DFT results

When a Li interstitial defect in beta′-Mg9Si5 is calculated with a hydrogen-like model (on r2SCAN's band mass) (remark: a hydrogen-like estimate), the donor ionization energy ΔE_D from the conduction band edge is 0.00 eV and the depth of the defect's deepest level from the nearer band edge is 0.00 eV.
When Cs3CaCu4(SO4)8 (P1) is calculated with r2SCAN+U, the volume is 14.3 A^3/atom.
We ran r2SCAN on a (011)-oriented surface of BaCa2RuO5 (Immm) and found that its surface energy is 0.99 J m-2.
When alpha-PbO2 (Pbcn) is calculated with r2SCAN, the volume is 13.7 A^3/atom. Experimentally, it has a volume of 13.49 Å³/atom (diffraction).
We ran r2SCAN+rVV10 on La2Mg5Zn12 (R-3m) and found that its elongation of the equilibrium morphology is 1, its flatness of the Wulff construction is 1.104, its fraction of the Wulff shape covered by the predominant {hkl} family is 17 %, its average surface energy γ_avg of the Wulff particle is 1.20 J m-2, its E_f of a 5 nm nanoparticle is -0.060 eV/atom and its Wadell sphericity of the Wulff polyhedron is 0.98.
We ran r2SCAN+rVV10 on Fe6Co (R-3m) and found that its shear elastic modulus is 71 GPa and its elastic modulus is 191 GPa.
When Ba2Zr3VF20 (P1) is calculated with r2SCAN, the bulk elastic modulus is 43 GPa.
When CuInTeS (Cc) is calculated with r2SCAN+rVV10, the E_f is -0.46 eV/atom.
When Rb2Te5 (C2/m) is calculated with HSE06+D3, the magnetic moment is 0.00 μB per atom.
When YbZn2As2 (P-3m1) is calculated with r2SCAN, the D_calc is 7.42 g cm⁻³, the ΔE vs. competing phases is -69 meV per atom and the cohesive energy (E_coh) is 2.94 eV/atom.
When Li2Mg2Ag5 (I4/mmm) is calculated with r2SCAN, the volume is 16.9 A^3/atom.
When Pb2SeBr2 (P-3m1) is calculated with r2SCAN+rVV10, the bulk elastic modulus is 24 GPa.
When Mn2Mo3O8 (P63mc) is calculated with r2SCAN+U, the surface oxygen vacancy formation energy is 3.70 eV.
We ran HSE06 with spin-orbit coupling on Rb2Sc2B2TeO10 (P21/c) and found that its Rashba-like share of the spin pattern at the bottom of the conduction band (HSE06 hybrid functional) is 0.00 %, its valley splitting Δ_v of the valence band edge at the HSE06 level is 0.000 meV and its E_g^dir − E_g (HSE06+SOC) is 0.11 eV.
When Heusler CuAuZn2 (Fm-3m) (compare: structure) is calculated with PBEsol against the same structure relaxed again, the PBEsol energy relative to the lower-energy structure in its trial report is 19 meV per atom.
When LaIn7Ga24O48 (Cm) is calculated with B3LYP, the E_f is -1.90 eV/atom.
We ran r2SCAN+rVV10 on Nd(HCO2)3 (R3m) and found that its D_calc is 3.56 g cm⁻³ and its ΔE vs. competing phases is 110 meV per atom.
When K2SnSe3 (P-1) is calculated with HSE06, the calculated lowest direct bandgap is 2.60 eV and the calculated energy gap including spin-orbit interaction is 2.54 eV.
When Zr2AlB6 (P6/mmm) is calculated with r2SCAN, the D_calc is 5.21 g cm⁻³, the ΔE vs. competing phases is 62 meV per atom, the cohesive energy (E_coh) is 6.46 eV/atom and the DOS(E_F) is 0.15 per eV per atom.
We ran r2SCAN on Cr2B3 (Cmcm) (spin-unpolarized) and found that its volume is 7.7 A^3/atom. Measurements on Cr2B3 (Cmcm) find a volume of 8.10 Å³/atom (diffraction).
We ran r2SCAN+U on Ba15Cu8ScO24 (P1) and found that its bulk elastic modulus is 82 GPa.
We ran r2SCAN on Co4Al3Sn (R-3m) and found that its magnetic moment is 0.00 μB per atom.
We ran an optimally tuned hybrid (PBE-based, with a spin-orbit correction) on delafossite-type CuNbN2 and found that its offset of the lowest direct gap above the band gap, calculated with the optimally tuned hybrid is 0.34 eV.
When Zr2TiGaC2 (P63/mmc) is calculated with r2SCAN, the bulk elastic modulus is 158 GPa.